V3ZnC2 (space group #194) by r²SCAN → DOS within ~0.4 eV of EF 0.538 states/eV per atom
AlGe (space group #8) by optB86b-vdW → ΔHf 0.05 eV atom⁻¹
Mo2Si (space group I4/mcm) by GGA-PBEsol → phonon contribution to the basal-plane electrical resistivity at 300 K 47.17 μΩ-cm, c-axis electron-phonon resistivity at 300 K 21.29 μΩ-cm, electron-phonon mass enhancement parameter λ 0.681, mean free path of electrons at 300 K 2.970 nm
MnFe2Pd3 (space group #123), on the lattice of MnFe2Co3 by PET-OMat-S (machine-learned potential) (remark: without LO-TO splitting) → highest Γ-point phonon frequency 283 cm-1
Y2Ir3Ga (space group #166) by PET-OMat-S (machine-learned potential) → C44 42.01 GPa, Voigt-Reuss-Hill Poisson ratio ν_VRH 0.324, speed of sound (longitudinal, polycrystalline) 4.432 km s⁻¹, polycrystalline shear wave velocity 2.263 km s⁻¹, ΘD (elastic) 287.3 K
HfIrCu (space group #63), -1.5% biaxial strain in the (010) plane by r²SCAN → volume per atom 15.9 A^3/atom
SrPdCl6 (space group #148) by N12 → wavenumber of the lowest-lying optical phonon at the Brillouin zone centre (negative if imaginary) 73.79 cm-1, ⟨ε∞⟩ 4.353, n∞ (orientational average) 2.086
Fe2CrCSn (space group #123), -3% uniaxial strain along [001] by GGA-PBEsol → net magnetization 0.65 Bohr magnetons per atom
BeHg3S2Se2 (space group #42), -2% biaxial strain in the (001) plane by r²SCAN → wavenumber of the lowest-lying optical phonon at the Brillouin zone centre (negative if imaginary) 18.68 cm-1
Pt2NiCuAl2 (space group #160), +4.5% shear strain between [1-100] and [11-20] by PET-OMat-S (machine-learned potential) → strain-induced change in total energy 1.101 meV atom⁻¹, shear component of the stress tensor 0.442 GPa
SrRhCoAs2 (space group I-4m2) by LDA → volume per atom 18.1 A^3/atom
Si2Sb2Te5Se (space group P1) by optPBE-vdW → direction-averaged hole mass mh (harmonic mean) 0.655 m_0, maximum zone-centre phonon frequency ω_max of the modelled cell 478.5 cm-1, energy relative to the composition-weighted average of SiSbTe3 and SiSbSe3 in their R-3 forms 2.858 meV atom⁻¹
GaAl2N3 (space group #186), -0.5% biaxial strain in the (0001) plane by HSE06+BSE → RI at 589 nm (incl. excitons) 2.262; vs measured: GaAl2N3 (alloy, P63mc): refractive index = 2.174 (film, in the basal plane, prism coupling at 632.8 nm)
BaPdAlGa (space group #160) by GGA-PBEsol → ΔHf -0.54 eV atom⁻¹
ZrIrLiAl (space group #216) by HSE06 → C44 81.18 GPa, Voigt-Reuss-Hill Poisson ratio ν_VRH 0.304, speed of sound (longitudinal, polycrystalline) 5.288 km s⁻¹, polycrystalline shear wave velocity 2.805 km s⁻¹, ΘD (elastic) 374.5 K
BaRu2C2 (space group I4/mmm) by PET-OMat-S (machine-learned potential) → Voigt–Reuss–Hill shear modulus 45.23 GPa, aggregate Young's modulus Y (VRH) 118.8 GPa, C11 219.9 GPa, C12 123.9 GPa, C13 39.17 GPa, C33 155.3 GPa
NaLiPd3O4 (space group Imm2) by r²SCAN (remark: doubtful: the cell and its end members may not have kept one structure) → energy relative to the composition-weighted average of Na2Pd3O4 and Li2Pd3O4 in their Immm forms 7.052 meV atom⁻¹
AgCNS (space group #58) by HSE06 → a-axis length 7.201 angstrom, length of lattice vector b 11.48 angstrom, lattice parameter c 4.271 angstrom, theoretical density 3.121 g/cm3, average nearest-neighbour interatomic distance 1.546 angstrom, shortest C–neighbor distance in the first coordination shell 1.158 angstrom; vs measured: a = 7.043, b = 11.219, c = 4.083 Å (diffraction, on the paper's own axes); AgCNS (C2/c): density = 3.746 g/cm³
TiNb5 (space group #187) by HSE06 (remark: doubtful: the cell and its end members may not have kept one structure) → mixing enthalpy (reference states: Ti and Nb, both in space group P6/mmm) 20.07 meV atom⁻¹
GaAl3N3P (space group Cm), -1.5% biaxial strain in the (010) plane by r²SCAN → largest P–ligand distance in the first coordination shell 2.224 angstrom, perpendicular strain ε⊥ along the (010) normal 0.996 %
InGa2AlSb4 (space group P-42m) by optB88-vdW (remark: without LO-TO splitting) → highest Γ-point phonon frequency 285 cm-1
TiW2TaSi4 (space group Pmm2) by PET-OMat-S (machine-learned potential) → bulk elastic modulus 179 GPa
CoAg5 (space group #65) by r2SCAN+rVV10 (remark: not the ground state) → net magnetization 0.32 Bohr magnetons per atom
LiMgZrAu (space group #216) by PET-OMAD-S+D3(BJ) (machine-learned potential) → speed of sound (longitudinal, polycrystalline) 4.619 km s⁻¹, polycrystalline shear wave velocity 2.548 km s⁻¹, ΘD (elastic) 330.7 K